DFT results

formula	space group	system	functional	remark	result	experimental value
mitrofanovite Pt3Te4	R-3m	In_Pt defect (next to 6 Te), 1 out of 12	HSE06	-	density of states N(E) averaged over approximately E_F ± 0.4 eV 0.319 states/eV per atom	-
V4InAlC2	P-6m2	neutral In_Al defect, periodic cell with 32 atoms	r2SCAN	-	avg. 1NN radial relaxation around the defect (+ outward, − inward) 0.022 angstrom; largest displacement of a host atom 0.046 angstrom	-
Ni3Sn4	R-3m	neutral Sn vacancy (10-fold site), 28-atom cell	r2SCAN	-	avg. 1NN radial relaxation around the defect (+ outward, − inward) -0.058 angstrom; largest displacement of a host atom 0.231 angstrom	-
YbAuIn2	Cmcm	-	PBEsol	-	atomic volume 22.6 Å³ per atom	volume = 23.16 Å³/atom (diffraction)
ZnReF6	R-3	-	vdW-DF-cx+U+SOC	-	magnetic moment per atom 0.36 μB/atom	-
Mg2La3Pt2AuIn(010) slab	Amm2	thickness t = 19.7 Å	r2SCAN	-	average nearest-neighbor distance 2.897 angstrom; distance between the top and bottom atomic planes of the slab 18.68 angstrom; smallest interatomic separation 2.765 angstrom	-
MgCu2SiS4	Pmn21	Cd substituting for Cu, 1 in 8	PET-OMAD-S (machine-learned potential)	-	substitutional energy 0.26 eV	-
WMo3S2Te6	Cm	neutral Mo vacancy (site 3 of 3), 24-atom cell, from the pure elements	HSE06	doubtful: it includes the strain energy of another functional's geometry	ΔE_f 3.55 eV	-
cubic ZrC	-	Rh_Zr defect, 1 out of 16	MACE-MPA-0 (machine-learned potential)	-	substitutional energy 4.47 eV	-
Pu2Ni2Sn	P4/mbm	(100) surface, 7.0 Å film	MACE-MPA-0 (machine-learned potential)	not the ground state	surface energy 1.23 J/m²	-
Ca2CuO3	Immm	Sn_Ca defect, 1 out of 10	r2SCAN	-	a-axis length 3.276 angstrom; b lattice parameter 3.795 angstrom; lattice parameter c 12.14 angstrom; mean distance between the dopant and its 7 nearest neighbours 2.528 angstrom; atomic volume change ΔΩ/Ω_0 1.492 %	-
CdZn4Te5	Cm	-	PBEsol	without LO-TO splitting	highest Γ-point phonon frequency 186 cm-1	-
VNi3	Pmmn	-	r²SCAN+rVV10	-	atomic volume 10.8 Å³ per atom	VNi3 (I4/mmm): volume = 11.31 Å³/atom (diffraction)
Ru5Rh3Co4	P3m1	-	PBEsol	-	density of states N(E) averaged over approximately E_F ± 0.4 eV 1.075 states/eV per atom; spin polarisation in the vicinity of the Fermi level -9.40 %; isotropic shear modulus μ (Hill approximation) 147.6 GPa; modulus of elasticity (Hill average) 377.9 GPa; elastic constant C11 517.3 GPa; elastic constant C12 183.8 GPa	-
Ag5SnSe6	C2/m	(010) surface, 11.6 Å film	r2SCAN	-	density of states N(E) averaged over approximately E_F ± 0.2 eV 0.490 states/eV per atom	-
Cs3RbTe2	P-4m2	Br_Te defect, 1 out of 8	N12-SX	doubtful: the moment doesn't fit the electron count, so bands are partly filled on this k-mesh	calculated largest energy gap near the Fermi level 1.934 eV; net spin magnetization integrated over the cell 0.657 μB; maximum site-projected spin moment 0.018 μB	-